DFT results

The point defect Ti$_{Te}$ in Bi$_2$TeO$_6$ in Cmce was studied in the study of a defect (r²SCAN, against HSE06's band edges), where its defect's formation energy in mid-gap, under the growth that favours it equals 1.61 eV.
Co2PtNb4Se12 in C2/m was studied in r²SCAN+rVV10, where its magnetic moment equals 0.00 μB per atom.
Within r2SCAN, Ba$_6$IrO$_2$ in C2/c is found to have a volume of 44.4 Å³ per atom.
The (110) surface of La$_3$Pd$_6$Al$_2$ in Im$\bar{3}$m was studied in r2SCAN, where its surface energy equals 1.14 J/m².
Within a hybrid's calculation of manganese's light (HSE06 ΔSCF on r²SCAN+U's structure, scaled to measurement), CaSiTeO$_6$ in P312 (ion: Mn2+) is found to have an energy of Mn²⁺'s emission of 2.419 eV.
Within r2SCAN, LaZn$_2$PN$_4$ in I$\bar{4}$2m is found to have a density of 6.20 g/cm³, an energy above competing phases of -65 meV/atom and a cohesive energy of 4.54 eV/atom.
Within PBEsol, Ta$_3$In in Pm$\bar{3}$n is found to have a magnetic moment of 0.00 μB per atom.
Y$_5$Bi$_4$Te in I4/m was studied in r²SCAN+rVV10, where its shear modulus equals 38 GPa and its Young's modulus equals 95 GPa.